Experimentally, FeSe2 (Pnnm) has a volume of 16.48 Å³/atom (50 K, diffraction).
Task: estimate the PBE result for marcasite-type iron diselenide (remark: doubtful).
Answer: volume 17 Å³/atom

Task: estimate the HSE03 result for O₆Se₂Ti in P2₁/c ((100)-plane biaxial strain: +3%).
Answer: theoretical lowest direct band-gap energy E_dir 3.864 eV

Task: estimate the SevenNet-l3i5 (machine-learned potential) result for ordered V₃Ge₀.₅Si₀.₅ in Pm-3 (uniaxial strain ε = +1.2% along [001]).
Answer: volume 13 Å³/atom

Q: What does PBEsol give for ScBa2BiO6 in P4/mmm (+4.5% biaxial strain in the (001) plane, other dimensions held)?
A: The strain energy is 51.85 meV atom⁻¹ and the mean in-plane normal stress in the tension-positive convention is 11.15 GPa.